Simulation summary

lanarkite-type dilead molybdate; HSE06; formation energy per atom: -1.6 eV/atom; vs experimental value: formation enthalpy = -1274 kJ/mol (298.15 K, solution calorimetry)
Ag4Zn7In4GeTe16 (I-4, No. 82); HSEsol; mass density: 5.82 g cm⁻³; E_hull (compound itself excluded from the hull): 40 meV atom⁻¹